First-principles data

## Al<sub>3</sub>Ga<sub>2</sub>N<sub>5</sub> (I4/mmm, no. 139), (001) face, 10.3 Å film
HSE03 results
calculated smallest direct gap: 3.858 eV
lab value: Al3Ga2N5 (alloy, P63mc): band gap = 5.0 eV (film, 10 K, band-edge photoluminescence peak)